Simulation summary

crystal & space group & case & theory & remark & result & experiment \\
\hline
BeVLi2H6 & P-1 & - & r2SCAN & - & net magnetic moment μ 0.00 μ_B/atom & - \\
Ba2TlSbTe4 & C2/m & - & r2SCAN+rVV10 & - & formation energy -1.08 eV atom⁻¹ & - \\
Ga2CoMn7 & Pmn21 & - & r2SCAN & - & atomic volume 14.0 Å³ per atom & - \\
CaB2O4 & Pbcn & no spin & r2SCAN+rVV10 & - & K0 88 GPa & - \\
FeMnSe2 & Pccm & - & r2SCAN+rVV10 & - & ρ_calc 5.00 g/cm³; E_compound − E_competing phases 76 meV per atom; cohesive energy (E_coh) 4.03 eV atom⁻¹ & - \\
Os9Ca2B6 & P6/mmm & - & PBE & - & atomic volume 14.2 Å³ per atom & - \\
Be2Cu3F13 & R-3 & - & r2SCAN & the magnetic order is undecided & net magnetic moment μ 0.11 μ_B/atom & - \\
CuCs3O2 & P21/m & - & r2SCAN & - & net magnetic moment μ 0.00 μ_B/atom & - \\
Pt2PdMn2 & I4mm & - & PBE & - & ρ_calc 13.64 g/cm³; E_compound − E_competing phases 15 meV per atom; cohesive energy (E_coh) 4.89 eV atom⁻¹; N(EF) 0.45 per eV per atom & - \\
Ir3FeGd2Si4 & P-4m2 & - & r2SCAN & - & formation energy -0.99 eV atom⁻¹ & - \\
BaBeO2 & Fd-3m & - & HSE06 & - & calculated smallest direct gap 4.08 eV; ρ_calc 5.86 g/cm³; E_compound − E_competing phases 322 meV per atom & - \\
LiMnTiBr6 & C2 & - & r2SCAN+U+rVV10 & - & formation energy -1.45 eV atom⁻¹ & - \\
CsYSe2O6 & P63mc & - & PBE & - & atomic volume 22.1 Å³ per atom & CsYSe2O6 (Pa-3): volume 17.10 Å³/atom (298 K, diffraction) \\
Zn3PrAs3 & P63/mmc & - & HSE06 & 4f levels left out & calculated E_gap 0.39 eV & - \\
Mn2O5P & C2/c & - & HSE06 & - & maximum magnetic moment on an individual atom 4.24 μB; magnetisation μ0M 0.00 T; energetic preference for ferromagnetism over the lowest-lying alternative ordering -58 meV per magnetic atom & - \\
MoVCoO7 & P-1 & - & r2SCAN+U & - & net magnetic moment μ 0.00 μ_B/atom & - \\
VScBO4 & Pnma & - & a learned potential, on a structure that the potential relaxed and DFT didn't & - & equilibrium volume V0 from ML force field relaxation only (no DFT relaxation) 9.80 Å³ per atom; energy of formation ΔEf from a machine-learned interatomic potential at the geometry optimized with that potential rather than DFT -3.056 eV atom⁻¹; MLIP energy above competing phases (MLIP-relaxed structure, no DFT relaxation) 10 meV per atom & - \\
SrCu3Sn4O12 & Im-3 & - & r2SCAN & - & calculated E_gap 1.68 eV & - \\
Ni2CoAl & P4/mmm & - & r2SCAN & - & ρ_calc 7.53 g/cm³; E_compound − E_competing phases 62 meV per atom; cohesive energy (E_coh) 4.73 eV atom⁻¹; N(EF) 0.58 per eV per atom & - \\
HfTh2Te6 & P-31m & - & r2SCAN+rVV10 & - & formation energy -1.20 eV atom⁻¹ & - \\
NaCl-type HgSe & - & - & PBE & - & ρ_calc 9.54 g/cm³; E_compound − E_competing phases 159 meV per atom; cohesive energy (E_coh) 1.45 eV atom⁻¹; N(EF) 0.65 per eV per atom & HgSe (F-43m): density 8.25 g/cm³ (300 K), cohesive energy 80 kcal/mol \\
PaTlSe3 & Pm-3m & - & r2SCAN+rVV10 & - & formation energy -1.15 eV atom⁻¹ & - \\
S3O5F6 & P1 & - & r2SCAN+D4 & - & formation energy -1.57 eV atom⁻¹ & - \\
Ca2Lu2O5 & R3m & - & HSE06 & - & calculated E_gap 4.39 eV & - \\